PET-OMat-S (machine-learned potential) predicts that BaIrCu2 (space group #166) (remark: without LO-TO splitting) has a highest zone-center phonon of 216 cm⁻¹.
MS-PBEl gives NbW2Co4 (space group #107) (remark: doubtful: it includes the strain energy of another functional's geometry) a formation energy of 0.08 eV per atom.
rVV10 predicts that Hf4ZrS8Te2 (space group P3m1) has a bulk modulus of 36 GPa.
r2SCAN gives Mn7Ni (space group #47) (remark: doubtful: it includes the strain energy of another functional's geometry) a formation energy of 0.19 eV per atom.
HSE06 gives Sr2IrPt3In4 (space group #115) (remark: without LO-TO splitting) a highest zone-center phonon of 189 cm⁻¹.
PBEsol gives Cd4MnPd5 (space group #123) (spins antiparallel between neighbouring (110) planes) a magnetic moment of 0.00 μB per atom.
GW (G₀W₀@PBEsol) predicts that Li3ClI2 (space group #44) has a calculated band gap of 6.21 eV.
HSE06 gives Na2Hg2CaBi2 (space group #166) a density of states within about 0.2 eV of the Fermi level of 0.290 states/eV per atom.
HSE06+D3(BJ) gives Hf2PtS4Te2 (space group #156) a calculated band gap of 0.00 eV.
PBEsol gives AlMoIrRh (space group Pmmm) a volume of 14.2 Å³ per atom.
HSE06 predicts that ZrV5Cr2 (space group #139) has a calculated band gap of 0.00 eV.
LDA gives MgSc2Se2S2 (space group C2) a formation energy of -1.56 eV per atom.
TM predicts that TiSn2S5Se (space group #8) has a calculated smallest direct gap of 0.719 eV.
r2SCAN predicts that W3MoO12 (space group Pmmm) (-0.8% biaxial strain in the (010) plane) (remark: doubtful) has a hole mass (harmonic mean over directions) of 1.659 m_e.
PET-OMat-S (machine-learned potential) predicts that Sc2AuS (space group Cmcm) (remark: without LO-TO splitting) has a highest zone-center phonon of 331 cm⁻¹.
BLYP predicts that La2PdCdSb2O2 (space group #115) has a density of states within about 0.2 eV of the Fermi level of 0.324 states/eV per atom.
MGGAC predicts that C15H26O3S (space group #1) (external pressure of 1 GPa) (remark: doubtful: the cell may not be fully relaxed) has a hole mass (harmonic mean over directions) of 4.145 m_e.
WC gives BaCrS2 (space group #129) ((001) plane strained biaxially by -1.5%) a magnetic moment of 0.98 μB per atom.
SevenNet-l3i5 (machine-learned potential) gives BaFeCoP2 (space group #22) a volume of 18.0 Å³ per atom.
r2SCAN gives BaLi2Si (space group #194) a volume of 24.4 Å³ per atom. Measurements on BaLi2Si (Pmmn) find a volume of 25.00 Å³/atom (diffraction).
MACE-MPA-0 (machine-learned potential) gives Cd5S4Se (space group #87) (+1% uniaxial strain parallel to [001]) a volume of 21.5 Å³ per atom.
PBEsol+DMFT predicts that NbFeIrNi (space group #47) (-4.5% (001) biaxial strain, out-of-plane dimension fixed) has a largest lasting moment of a d shell in the paramagnet of 0.601 μB, a largest instantaneous moment of a d shell of 1.818 μB and a mass enhancement of the quasiparticles of 1.647.
LDA predicts that orthorhombic silicon(IV) selenide ((001) plane strained biaxially by -1.5%) has a lowest optical phonon at the zone centre (negative if imaginary) of 55.22 cm⁻¹.
r2SCAN gives SnSb3 (space group #25) a volume of 30.7 Å³ per atom.
PBEsol gives Cr3W6Ta2 (space group #12) an elastic Debye temperature of 366.7 K.
HSE06 gives V2WNb2 (space group #166) a volume of 15.5 Å³ per atom.
SOGGA11 predicts that Ta3CdN (space group Cmcm) has a density of states within about 0.2 eV of the Fermi level of 0.363 states/eV per atom.
r2SCAN gives VCuTe2 (space group #11) (spin-parallel state) a density of states within about 0.4 eV of the Fermi level of 0.284 states/eV per atom, a spin polarisation near the Fermi level of 81.70 % and a largest spin moment on one atom of 2.056 μB.
r2SCAN gives TiTaNiAl5 (space group #3) a lattice constant a of 4.938 Å, a lattice constant b of 5.379 Å, a lattice constant c of 4.970 Å, a density of 5.834 g/cm³, a mean distance to the nearest neighbour of 2.667 Å and a β of the conventional cell of 114.4 °.
LDA predicts that U2PtC2 (space group I4/mmm) has a formation energy of -0.22 eV per atom.
r2SCAN gives Ag8Bi2Sb (space group #12) a density of 9.737 g/cm³, a mean distance to the nearest neighbour of 2.843 Å, a lattice constant a of 7.085 Å, a lattice constant b of 13.40 Å, a lattice constant c of 5.648 Å and a β of the conventional cell of 116.8 °.
HSEsol predicts that Bi2RuFeO6 (space group Cm) has a magnetic moment of 0.60 μB per atom.